[r2SCAN] Na2SrSnCl6 [R3] (remark: without LO-TO splitting): highest-frequency Γ mode without LO–TO splitting = 221 1/cm
[PET-OMAD-S (machine-learned potential)] ScNiAl2 [Cmcm] (remark: without LO-TO splitting): highest-frequency Γ mode without LO–TO splitting = 365 1/cm
[HSE06] La2AsBi [R-3m] (remark: without LO-TO splitting): highest-frequency Γ mode without LO–TO splitting = 148 1/cm
[PET-OMAD-S+D3(BJ) (machine-learned potential)] Mo3S2SeTe3 [Cm], external pressure of 4 GPa (remark: without LO-TO splitting): highest-frequency Γ mode without LO–TO splitting = 418 1/cm
[r2SCAN] PoGa2Te4 [I4/m] (remark: without LO-TO splitting): highest-frequency Γ mode without LO–TO splitting = 233 1/cm
[MACE-MPA-0 (machine-learned potential)] BaSc2S2Se2 [Cccm] (remark: without LO-TO splitting): highest-frequency Γ mode without LO–TO splitting = 371 1/cm
[r2SCAN] Ba4TeSI2 [P2/m] (remark: without LO-TO splitting): highest-frequency Γ mode without LO–TO splitting = 186 1/cm
[r2SCAN] Cs2KRbAu4Se4 [Imm2], uniaxial [100] strain of +2% (remark: without LO-TO splitting): highest-frequency Γ mode without LO–TO splitting = 230 1/cm
[MACE-MPA-0 (machine-learned potential)] Y2RuNiZn [Imm2], biaxially strained by +1% in the (001) plane (remark: without LO-TO splitting): highest-frequency Γ mode without LO–TO splitting = 188 1/cm
[PET-OMat-S (machine-learned potential)] CuAlSn [F-43m] (remark: without LO-TO splitting): highest-frequency Γ mode without LO–TO splitting = 203 1/cm
[HSE06] Mg2CdZn2O5 [I-4m2] (remark: without LO-TO splitting): highest-frequency Γ mode without LO–TO splitting = 642 1/cm
[HSE06] W2Ta [Cmmm] (remark: without LO-TO splitting): highest-frequency Γ mode without LO–TO splitting = 215 1/cm
[HSE06] rock salt CdO, biaxially strained by -0.75% in the (110) plane (remark: without LO-TO splitting): highest-frequency Γ mode without LO–TO splitting = 269 1/cm; vs experiment: unstrained CdO (rocksalt, Fm-3m): highest zone-centre phonon 262 cm⁻¹ (infrared measurements)
[PBEsol] ordered Ni4Sn0.5Ge0.5 [C2/m], with the lattice vectors of Pd8SnGe (remark: without LO-TO splitting): highest-frequency Γ mode without LO–TO splitting = 198 1/cm
[PET-OMAD-S (machine-learned potential)] In2AlP2As [P-3m1] (remark: without LO-TO splitting): highest-frequency Γ mode without LO–TO splitting = 257 1/cm
[HSE06] MnPd2Pb [Fm-3m], on the lattice of MnPd2Sn (remark: without LO-TO splitting): highest-frequency Γ mode without LO–TO splitting = 181 1/cm
[MACE-MPA-0 (machine-learned potential)] BaIn2 [Imma], +0.75% biaxial strain in the (001) plane (remark: without LO-TO splitting): highest-frequency Γ mode without LO–TO splitting = 128 1/cm
[PET-OMat-S (machine-learned potential)] Cu3Sn2Pb [R32] (remark: without LO-TO splitting): highest-frequency Γ mode without LO–TO splitting = 197 1/cm
[PET-OMat-S (machine-learned potential)] RbSbTe2 [R3m] (remark: without LO-TO splitting): highest-frequency Γ mode without LO–TO splitting = 147 1/cm
[MACE-MPA-0+D3(BJ) (machine-learned potential)] Ba2YAgO4 [P4/mmm] (remark: without LO-TO splitting): highest-frequency Γ mode without LO–TO splitting = 591 1/cm
[PBEsol] VNiSi [C2/m] (remark: without LO-TO splitting): highest-frequency Γ mode without LO–TO splitting = 503 1/cm
[r2SCAN] TlAlNAs [R3m] (remark: without LO-TO splitting): highest-frequency Γ mode without LO–TO splitting = 816 1/cm
[r2SCAN] Hg4S2SeTe [Cm], with the lattice vectors of Cd4S2SeTe (remark: without LO-TO splitting): highest-frequency Γ mode without LO–TO splitting = 260 1/cm
[PET-MAD-S 1.6 (machine-learned potential)] PbGe [C2/m], external pressure of 2 GPa (remark: without LO-TO splitting): highest-frequency Γ mode without LO–TO splitting = 260 1/cm